First-principles data

- LaNbInC in P63mc: SevenNet-0 (machine-learned potential) elastic constant C44 34.64 GPa
- Ag2 Al1 Ga1 Te4 in I-4: PET-OMat-S (machine-learned potential) elastic constant C44 21.88 GPa
- B2 NiGa in Pm-3m: r²SCAN elastic constant C44 96.54 GPa, Poisson's ratio (Hill average) 0.370
- InAlSb2 in R3m, on the lattice of GaAlSb2: PET-OMat-S (machine-learned potential) elastic constant C44 14.13 GPa, Poisson's ratio (Hill average) 0.375, longitudinal speed of sound in a polycrystal 4.089 km/s, transverse speed of sound in a polycrystal 1.829 km/s, elastic Debye temperature 197.4 K
- Hf2Ti2C3N in R-3m: PET-OMat-S (machine-learned potential) elastic constant C44 173.9 GPa, Poisson's ratio (Hill average) 0.209, longitudinal speed of sound in a polycrystal 7.058 km/s, transverse speed of sound in a polycrystal 4.282 km/s, elastic Debye temperature 628.9 K
- WTeO6 in P4mm: MACE-MPA-0 (machine-learned potential) elastic constant C44 65.68 GPa, Poisson's ratio (Hill average) 0.235, longitudinal speed of sound in a polycrystal 7.347 km/s, transverse speed of sound in a polycrystal 4.322 km/s, elastic Debye temperature 590.1 K
- Cd1 Hg1 Te3 Zn1 in P3m1: GGA-PBE elastic constant C44 13.04 GPa, Poisson's ratio (Hill average) 0.326, longitudinal speed of sound in a polycrystal 3.044 km/s, transverse speed of sound in a polycrystal 1.548 km/s, elastic Debye temperature 158.6 K
- In5P2As3 in R3m: PET-OMat-S (machine-learned potential) elastic constant C44 24.67 GPa
- Al2 As2 Ga1 Sb1 in P3m1: DFT-LDA elastic constant C44 33.83 GPa, Poisson's ratio (Hill average) 0.256, Vickers hardness (empirical estimate) 5.765 GPa, longitudinal speed of sound in a polycrystal 5.083 km/s, transverse speed of sound in a polycrystal 2.910 km/s, elastic Debye temperature 332.5 K
- ordered Cs0.5Rb0.5F in R-3m: PET-MAD-S 1.6 (machine-learned potential) elastic constant C44 17.59 GPa, Poisson's ratio (Hill average) 0.301, longitudinal speed of sound in a polycrystal 3.149 km/s, transverse speed of sound in a polycrystal 1.680 km/s, elastic Debye temperature 192.0 K
- Bh CoPt: MACE-MPA-0 (machine-learned potential) elastic constant C44 77.92 GPa, Poisson's ratio (Hill average) 0.321, longitudinal speed of sound in a polycrystal 4.812 km/s, transverse speed of sound in a polycrystal 2.470 km/s, elastic Debye temperature 344.1 K
- Ca5Bi3 in P63/mcm: PET-OMAD-S (machine-learned potential) elastic constant C44 20.43 GPa, Poisson's ratio (Hill average) 0.212, longitudinal speed of sound in a polycrystal 3.471 km/s, transverse speed of sound in a polycrystal 2.098 km/s, elastic Debye temperature 218.9 K
- TaCu in R-3m: MACE-MPA-0 (machine-learned potential) elastic constant C44 43.89 GPa, Poisson's ratio (Hill average) 0.388, longitudinal speed of sound in a polycrystal 3.743 km/s, transverse speed of sound in a polycrystal 1.601 km/s, elastic Debye temperature 217.2 K
- B1 niobium(IV) carbide: GGA-PBEsol elastic constant C44 181.7 GPa, Poisson's ratio (Hill average) 0.219, longitudinal speed of sound in a polycrystal 8.837 km/s, transverse speed of sound in a polycrystal 5.299 km/s, elastic Debye temperature 784.8 K; vs lab value: C44 150 GPa (rock salt, single crystal), Poisson's ratio 0.22 (experiment of Brown et al. 1966), Debye temperature 761 K (calorimetric, per gram-atom basis, average or preferred value, low-temperature heat capacity)
- N2 Sc1 Y1 in P3m1: PET-MAD-S 1.6 (machine-learned potential) elastic constant C44 115.7 GPa, Poisson's ratio (Hill average) 0.315, longitudinal speed of sound in a polycrystal 6.449 km/s, transverse speed of sound in a polycrystal 3.355 km/s, elastic Debye temperature 449.3 K
- Ir1 O4 V1 in P-421m: SevenNet-l3i5 (machine-learned potential) (remark: doubtful: it relaxed to a cell whose proportions differ from the given one's by over 8%) elastic constant C44 71.60 GPa, Poisson's ratio (Hill average) 0.341
- C1 N2 Nb2 V1 in P-6m2: MACE-MPA-0 (machine-learned potential) elastic constant C44 68.76 GPa, Poisson's ratio (Hill average) 0.338, longitudinal speed of sound in a polycrystal 7.609 km/s, transverse speed of sound in a polycrystal 3.768 km/s, elastic Debye temperature 575.9 K
- HfNb2TaC4 in R3m: PET-OMat-S (machine-learned potential) elastic constant C44 200.4 GPa, Poisson's ratio (Hill average) 0.242, longitudinal speed of sound in a polycrystal 6.897 km/s, transverse speed of sound in a polycrystal 4.024 km/s, elastic Debye temperature 586.7 K
- C3 Si3 Sn2 in P3m1: MACE-MPA-0 (machine-learned potential) elastic constant C44 4.40 GPa
- Ni4PdCuSn2 in R-3m: MACE-MPA-0 (machine-learned potential) elastic constant C44 29.22 GPa
- Al2 N1 P1 in P3m1: GGA-PBEsol elastic constant C44 49.00 GPa, Poisson's ratio (Hill average) 0.294, Vickers hardness (empirical estimate) 8.449 GPa, longitudinal speed of sound in a polycrystal 8.345 km/s, transverse speed of sound in a polycrystal 4.509 km/s, elastic Debye temperature 608.5 K
- Al2 As6 Ga5 Sb1 in R3m: SevenNet-0 (machine-learned potential) elastic constant C44 20.38 GPa, Poisson's ratio (Hill average) 0.311, Vickers hardness (empirical estimate) 3.600 GPa, longitudinal speed of sound in a polycrystal 4.303 km/s, transverse speed of sound in a polycrystal 2.253 km/s, elastic Debye temperature 258.0 K
- palladium: GGA-PBEsol elastic constant C44 77.25 GPa, Poisson's ratio (Hill average) 0.379, longitudinal speed of sound in a polycrystal 4.769 km/s, transverse speed of sound in a polycrystal 2.103 km/s, elastic Debye temperature 289.7 K; vs lab value: C44 71.7 GPa (single crystal, 300 K, adiabatic), Poisson's ratio 0.39 (296 K, annealed), longitudinal speed of sound 4372 m/s (polycrystal, 293 K), transverse speed of sound 1900 m/s (fcc), Debye temperature 275 K
- body-centered tetragonal indium metal: r²SCAN elastic constant C44 8.29 GPa; vs lab value: C44 6.53 GPa (tetragonal, single crystal, 300 K, adiabatic)